Q: What does DFT-LDA give for CuNi2 (Immm)?
A: The net magnetization is 0.24 Bohr magnetons per atom.

Q: What does r2SCAN meta-GGA give for gupeiite (triiron silicide)?
A: The net magnetization is 1.65 Bohr magnetons per atom.
Experimentally, it has a net moment of 1.2 μB/atom (roughly).

Task: estimate the DFT (PBEsol) result for Ru2La3Si3 (C2/m).
Answer: compression modulus 70 GPa

Q: What does vdW-DF3-opt2 give for Mo9Ta2 (C2/m) (+2.25% shear strain between [001] and [010])?
A: The electronic density of states near the Fermi level (within about 0.4 eV) is 0.539 states/eV per atom.

Task: estimate the HSE06 hybrid DFT result for Al6Ni2CaSr (Amm2).
Answer: calculated band-gap energy 0.00 eV

Q: What does r2SCAN meta-GGA give for LuYSi2O7 (C2)?
A: The average Si-site bond length (4 nearest neighbors) is 1.631 Å.

Q: What does TM give for Rh3Mo2 (I4/mmm) (on the lattice of Hf2Rh3)?
A: The calculated band-gap energy is 0.00 eV.

Task: estimate the r2SCAN meta-GGA result for Fe2Sr3O4I2 (I4/mmm).
Answer: cell volume per atom 20.1 Å³/atom

Q: What does DFT (PBEsol) give for Ca3Ag2Al (P4/mmm) (remark: without LO-TO splitting)?
A: The highest-frequency Γ mode without LO–TO splitting is 221 cm^-1.

Q: What does HSE06 hybrid DFT give for CoYGe (P6_3/mmc) (on the lattice of UCoGe)?
A: The calculated band-gap energy is 0.00 eV.
As measured, unstrained CoYGe (Pnma) has a band gap of 0 eV (a metal, no gap).

Q: What does HSE06 hybrid DFT give for AgPS (Pnma) (+4.5% shear strain between [010] and [100])?
A: The calculated smallest direct gap is 1.057 eV, the E(ε) − E(0) is 0.831 meV per atom and the shear component of the stress tensor is 0.271 GPa.

Task: estimate the r2SCAN meta-GGA result for indium antimonide (InSb) (Cmcm).
Answer: cell volume per atom 28.8 Å³/atom
Experiment gives InSb (F-43m) a volume of 34.12 Å³/atom (diffraction).